DFT results

Q: What does r2SCAN+rVV10 give for Fr2CsTe2 in R-3m?
A: The magnetic moment is 0.0 μ_B/atom.

Task: estimate the r²SCAN result for LaCoOsB2 in I-4m2.
Answer: bulk modulus K 135 GPa

Task: estimate the PBE result for ZrTiCu2 in P3m1.
Answer: formation energy per atom -0.1 eV per atom

Q: What does r²SCAN give for tetragonal AuBiY2 in I4/mmm, tetragonal?
A: The density ρ is 9.37 g/cm^3, the decomposition energy ΔEd (compound minus competing phases) is 297 meV atom⁻¹, the atomisation energy per atom is 4.23 eV per atom and the DOS at EF is 0.75 per eV per atom.

Task: estimate the r²SCAN result for trigonal F6Li2Pb in P-31m, trigonal.
Answer: magnetic moment 0.0 μ_B/atom

Task: estimate the HSE06 result for monoclinic LuN3W in C2/c, monoclinic.
Answer: theoretical lowest direct bandgap 3.17 eV

Task: estimate the r2SCAN+U result for orthorhombic Co2F7Rb in Amm2, orthorhombic.
Answer: maximum on-site magnetic moment 3.08 μ_B, volume magnetization μ0M 0.00 T and energy change from FM to the most stable non-FM ordering -167 meV per magnetic atom

Task: estimate the r²SCAN result for hexagonal Cr3CsS3 in P63/m, hexagonal.
Answer: maximum on-site magnetic moment 3.07 μ_B and volume magnetization μ0M 0.00 T

Task: estimate the r²SCAN result for rhombohedral BaH2O10V2Zn3 in R-3m, rhombohedral.
Answer: atomic volume 12 A^3/atom
Experimentally, it has a volume of 12.01 Å³/atom (293 K, diffraction).

Task: estimate the r2SCAN+U+rVV10 result for tetragonal B2MnO4 in I4122, tetragonal.
Answer: magnetic moment 0.0 μ_B/atom

Q: What does PBE give for Rh2FeSn in I4/mmm?
A: The maximum on-site magnetic moment is 3.16 μ_B, the volume magnetization μ0M is 0.75 T, the magnitude of the spin polarization at the Fermi level is 49 % and the energy change from FM to the most stable non-FM ordering is 48 meV per magnetic atom.
Measurements on it find a saturation moment per atom of 0.925 μB.

Task: estimate the G0W0 from r2SCAN result for trigonal ordered W0.5Mo0.5O3 in P3, trigonal (start: r²SCAN).
Answer: minimum direct band gap Eg (G0W0 on r2SCAN) 3.71 eV and ΔEg (direct minus fundamental, G0W0 from r²SCAN) 0.02 eV

Q: What does r²SCAN give for Ti2ReIr in Fm-3m?
A: The elastic shear modulus is 132 GPa and the E is 337 GPa.

Task: estimate the PBE result for CrRhP in P-62m.
Answer: magnetic moment 0.0 μ_B/atom

Task: estimate the r²SCAN result for orthorhombic Cl2Li6Si in Immm, orthorhombic.
Answer: density ρ 1.34 g/cm^3 and atomisation energy per atom 2.76 eV per atom

Task: estimate the r²SCAN result for Cs3CuO3 in P-62m.
Answer: magnetic moment 0.0 μ_B/atom

Q: What does PBE give for RhTe6Br3 in R-3c (no spin)?
A: The theoretical Eg is 1.5 eV.

Task: estimate the r2SCAN+rVV10 result for NiCrO3 in R-3.
Answer: formation energy per atom -1.8 eV per atom

Q: What does r²SCAN give for Ti2Hg4O in P-3m1?
A: The magnetic moment is 0.0 μ_B/atom.

Q: What does r2SCAN linear response give for tetragonal FeO2Rb in I-42d, tetragonal?
A: The magnon band width W_mag (linear-response method) is 180 meV, the Curie-Weiss temperature from linear response is -1482 K and the spin-wave velocity (linear response) is 55.9 km s⁻¹.

Task: estimate the r2SCAN+rVV10 result for cubic Al11Ba4Sn12 in I-43m, cubic.
Answer: atomic volume 29 A^3/atom

Task: estimate the PBEsol result for FeHfF6 in Fm-3m (remark: the magnetic order is undecided).
Answer: magnetic moment 0.5 μ_B/atom

Task: estimate the r²SCAN result for tetragonal Hf2PSeSi2 in P4/nmm, tetragonal.
Answer: magnetic moment 0.0 μ_B/atom

Task: estimate the r²SCAN result for tetragonal Be2N2Zn in P-4m2, tetragonal.
Answer: density ρ 4.41 g/cm^3 and atomisation energy per atom 4.52 eV per atom

Q: What does r²SCAN give for monoclinic H3LiMn2O6 in Cm, monoclinic?
A: The energy change from FM to the most stable non-FM ordering is -6.7 meV per magnetic atom.

Task: estimate the r²SCAN result for monoclinic BaCoMnOS2 in P21/m, monoclinic.
Answer: decomposition energy ΔEd (compound minus competing phases) 12 meV atom⁻¹

Q: What does rev-vdW-DF2 give for hexagonal Cl3GeNa in P63, hexagonal?
A: The magnetic moment is 0.0 μ_B/atom.

Q: What does r2SCAN+rVV10 give for monoclinic I7Tl in P21/m, monoclinic?
A: The density ρ is 5.23 g/cm^3 and the atomisation energy per atom is 1.70 eV per atom.

Q: What does PBE give for trigonal AgSbSc2Te2 in P3m1, trigonal?
A: The atomic volume is 28 A^3/atom.

Q: What does r²SCAN give for trigonal Ir2NaP2 in P3121, trigonal?
A: The atomic volume is 17 A^3/atom.

Q: What does PBE give for orthorhombic HfIrSi in Pnma, orthorhombic?
A: The bulk modulus K is 213 GPa.

Task: estimate the PBEsol result for orthorhombic GaGeNi4 in Pmn21, orthorhombic.
Answer: magnetic moment 0.0 μ_B/atom